HSE06 predicts that wurtzite aluminum antimonide (-2.25% biaxial strain in the (0001) plane, other dimensions held) has a computed lowest direct band-gap energy E_dir of 1.893 eV. Measurements on unstrained AlSb (F-43m) find a smallest direct gap of 2.15 eV.
LDA predicts that Ti3Pt3Ge2Si (space group P3m1, trigonal) has a computed lowest direct band-gap energy E_dir of 1.290 eV.
HISS gives perovskite KZnF3 (space group Pm-3m) a computed lowest direct band-gap energy E_dir of 9.168 eV.
DD-RSH-CAM gives In2GaP3 (space group P3m1, trigonal) (-2.25% biaxial strain in the (0001) plane, other dimensions held) a computed lowest direct band-gap energy E_dir of 1.512 eV.
HSE12s predicts that LiGaGe (space group F-43m) (on the lattice of LiAlGe) has a computed lowest direct band-gap energy E_dir of 0.772 eV.
B3PW91 gives NaLiBe2As2 (space group P-3m1, trigonal) a computed lowest direct band-gap energy E_dir of 2.998 eV.
HSEsol gives AlB2PAs2 (space group Imm2, orthorhombic) (+3.6% uniaxial strain along [010]) a computed lowest direct band-gap energy E_dir of 1.713 eV.
HSE06 gives scandium vanadate (space group C2/m, monoclinic) a computed lowest direct band-gap energy E_dir of 3.947 eV. When ScVO4 (I41/amd) is measured, the optical gap is 3.49 eV (77 K, lowest band of the luminescence excitation spectrum).
LDA predicts that Sr4NBiO (space group I4mm, tetragonal) has a computed lowest direct band-gap energy E_dir of 0.396 eV.
HSE06 predicts that SrIn2P2 (space group R-3m, rhombohedral) has a computed lowest direct band-gap energy E_dir of 0.854 eV.
r2SCAN+rVV10+SOC predicts that CuZn2AlSe4 (space group I-42m, tetragonal) has a computed lowest direct band-gap energy E_dir of 1.403 eV.
LDA predicts that BaCa2SeO6 (space group R-3, rhombohedral) (+2% biaxial strain in the (0001) plane) has a computed lowest direct band-gap energy E_dir of 2.669 eV.
MS1 gives wurtzite H4NF (at 9 GPa) a computed lowest direct band-gap energy E_dir of 6.799 eV.
PBEsol predicts that PbCdSnS3 (space group P3m1, trigonal) has a computed lowest direct band-gap energy E_dir of 0.353 eV.
mTASK gives Mg4Si3GeN8 (space group P1, triclinic) (+2.4% uniaxial strain along [010]) a computed lowest direct band-gap energy E_dir of 5.803 eV.
HSE06 gives Ba3MoO6 (space group C2/m, monoclinic) a computed lowest direct band-gap energy E_dir of 3.786 eV.
DD-PBE0 predicts that Rb2AsF5 (space group I4mm, tetragonal) (on the lattice of Cs2AsF5) has a computed lowest direct band-gap energy E_dir of 9.290 eV.
r2SCAN predicts that CdTlGaSe2Te2 (space group C2) (on the lattice of CdInGaSe2Te2) has a computed lowest direct band-gap energy E_dir of 0.840 eV.
DD-r2SCANH predicts that Li2HfI6 (space group P-31m) has a computed lowest direct band-gap energy E_dir of 3.986 eV.
revPBE0 gives TiPdGe (space group F-43m, cubic) (+1.5% biaxial strain in the (110) plane, other dimensions held) a computed lowest direct band-gap energy E_dir of 2.554 eV, an energy difference ΔE with respect to the unstrained lattice of 8.524 meV per atom and an average in-plane stress (σ_xx + σ_yy)/2 (tensile > 0) of 4.742 GPa.
QSGW gives CsBe4P3 (space group P4/mmm) (+2% uniaxial strain along [100]) a computed lowest direct band-gap energy E_dir of 1.695 eV.
PBEsol+U gives SnHgTeSe (space group Cm, monoclinic) a computed lowest direct band-gap energy E_dir of 0.714 eV.
LMBJ gives LiTiPtAl (space group F-43m, cubic) a computed lowest direct band-gap energy E_dir of 1.490 eV.
PBEsol gives Al3GaP2As2 (space group Amm2) (-1.6% uniaxial strain along [100]) a computed lowest direct band-gap energy E_dir of 1.264 eV.
HSE06 gives dipotassium ditelluride (space group Pbam, orthorhombic) (-0.8% biaxial strain in the (001) plane) a computed lowest direct band-gap energy E_dir of 1.625 eV.
rSCAN predicts that K2TlPBr6 (space group R-3, rhombohedral) has a computed lowest direct band-gap energy E_dir of 1.611 eV.
r2SCAN gives Al2SSe2 (space group Cc, monoclinic) (-1% biaxial strain in the (010) plane) a computed lowest direct band-gap energy E_dir of 3.299 eV.
PBEsol gives Ba4Ge3O10 (space group I4/mmm, tetragonal) a computed lowest direct band-gap energy E_dir of 0.839 eV.
MS0 gives Ca3Lu4O9 (space group R32, rhombohedral) a computed lowest direct band-gap energy E_dir of 3.883 eV.
RS-DDH gives K3LuBr6 (space group C2/m, monoclinic) (on the lattice of K3LaBr6) a computed lowest direct band-gap energy E_dir of 7.109 eV.
evGW0@r2SCAN gives antimony pentaselenide (space group Fdd2, orthorhombic) a computed lowest direct band-gap energy E_dir of 2.449 eV.
mTASK predicts that gamma-indium monoselenide has a computed lowest direct band-gap energy E_dir of 1.643 eV. Experimentally, it has a smallest direct gap of 1.35 eV (rhombohedral).